{"formula": "CuPt-ordered Ga2PAs", "sg": "R3m", "case": "+1.5% uniaxial strain along [11-20]", "xc": "PBEsol+D3(BJ)", "cell volume per atom [A^3/atom]": 21.4}
{"formula": "GeSi", "sg": "P3m1", "case": "uniaxial strain ∥ [1-100]: -0.5%", "xc": "PET-OMAD-S (machine-learned potential)", "cell volume per atom [A^3/atom]": 21.2}
{"formula": "Sb4NCl", "sg": "P3m1", "xc": "rev-vdW-DF2", "crystallographic density D_x [g cm⁻³]": 6.088, "mean nearest-neighbor separation [Å]": 2.731, "unit-cell parameter a [Å]": 3.789, "c lattice constant [Å]": 23.54, "Cl-site bond distance averaged over the first neighbor shell [Å]": 3.425}
{"formula": "Ga3GeScTe7", "sg": "P3m1", "xc": "rVV10", "cell volume per atom [A^3/atom]": 29.1}
{"formula": "rock-salt CsI", "xc": "DFT (PBEsol)", "static k value": 5.5, "experiment": "CsI (Pm-3m): static permittivity 6.59"}
{"formula": "MoSSe", "sg": "P-6m2", "xc": "PBE0", "calculated energy band gap [eV]": 1.76, "experiment": "MoSSe (P3m1): band gap 1.96 eV (film, 1 layer, 13 K, scanning tunnelling spectroscopy)"}
{"formula": "delta1-MoN", "xc": "r2SCAN+D3(BJ)", "DOS near E_F (about ±0.2 eV) [states/eV per atom]": 0.527, "Fermi-surface average of v_F [10⁵ m/s]": 6.517, "relative energy vs. the P63/mmc polymorph [meV/atom]": 92.95}
{"formula": "CaFeLaO6Ti", "sg": "F-43m", "xc": "DFT (PBEsol)", "magnetization M [μB per atom]": 0.10}
{"formula": "Al4P2AsSb", "sg": "Pmm2", "case": "at 1.5 GPa", "xc": "DFT (PBE)", "remark": "without LO-TO splitting", "maximum zone-center phonon frequency (no LO-TO splitting) [1/cm]": 400}
{"formula": "stannite Cu2HgSe4Sn", "xc": "DFT (PBEsol)", "cell volume per atom [A^3/atom]": 24.1, "experiment": "volume 24.25 Å³/atom (diffraction)"}
{"formula": "AlGa3P4", "sg": "P-43m", "case": "+3% biaxial strain in the (001) plane", "xc": "PET-OMAD-S (machine-learned potential)", "cell volume per atom [A^3/atom]": 20.8}
{"formula": "InGa2PAs2", "sg": "P3m1", "xc": "HSE06 hybrid DFT", "calculated smallest direct gap [eV]": 0.883}
{"formula": "HfN2Zr", "sg": "P-1", "xc": "PET-MAD-S 1.6 (machine-learned potential)", "cell volume per atom [A^3/atom]": 11.8}
{"formula": "cubic BaO3Zr", "case": "initialized in the P4mm phase", "xc": "DFT-LDA", "bulk modulus B [GPa]": 175}
{"formula": "NaSb", "sg": "P21/c", "case": "-3% uniaxial strain along [100]", "xc": "DFT (PBE)", "unit-cell parameter a [Å]": 6.593, "length of lattice vector b [Å]": 6.457, "c lattice constant [Å]": 12.50, "crystallographic density D_x [g cm⁻³]": 3.998, "mean nearest-neighbor separation [Å]": 3.064, "minimum first-shell coordination distance d_min of Sb [Å]": 2.894, "experiment": "NaSb (P21/c): a = 6.8, b = 6.34, c = 12.48 Å (experimental cell quoted from Crystal Structures 1, on the paper's own axes); unstrained NaSb (monoclinic, P21/c): density 4.03 g/cm³ (calculated density)"}
{"formula": "2H-SiC", "sg": "P63mc", "xc": "HSE06@PBE", "calculated energy band gap [eV]": 3.20, "experiment": "band gap 3.2 eV (2H)"}
{"formula": "CoNiCu", "sg": "C2", "case": "-1.5% biaxial strain in the (010) plane", "xc": "MACE-MPA-0 (machine-learned potential)", "energy relative to the unstrained structure [meV/atom]": 5.584, "mean in-plane stress (negative in compression) [GPa]": -5.383}
{"formula": "bcc W", "case": "-3% (001) biaxial strain", "xc": "GFN1-xTB (tight binding)", "energy relative to the unstrained structure [meV/atom]": 41.39, "mean in-plane stress (negative in compression) [GPa]": -12.86}
{"formula": "Hf4S5Se3", "case": "ultrathin sheet", "xc": "HSE06 hybrid DFT", "calculated energy band gap [eV]": 1.54}
{"formula": "O8Sn7Zn", "sg": "Pmm2", "case": "-1% (001) biaxial strain", "xc": "r2SCAN+D3(BJ)", "first-shell O bond distance (max.) [Å]": 2.237, "lattice strain perpendicular to the (001) planes [%]": 0.512}
{"formula": "zinc-blende BSb", "xc": "DFT-LDA", "crystallographic density D_x [g cm⁻³]": 6.302, "mean nearest-neighbor separation [Å]": 2.247, "unit-cell parameter a [Å]": 5.189, "⟨d⟩ from the Sb site to its 4 NNs [Å]": 2.247}
{"formula": "Sn3Nb3C4Ge2", "sg": "P3m1", "xc": "rev-vdW-DF2", "DOS near E_F (about ±0.4 eV) [states/eV per atom]": 0.486}
{"formula": "Co3Mn3Pt2", "sg": "P4mm", "case": "under biaxial strain of +2% in the (001) plane, other dimensions fixed", "xc": "DFT (PBEsol)", "remark": "not the ground state", "magnetization M [μB per atom]": 2.11}
{"formula": "NbZrC2", "sg": "P4/mmm", "case": "on the lattice of HfZrC2", "xc": "DFT-LDA", "DOS near E_F (about ±0.2 eV) [states/eV per atom]": 0.329}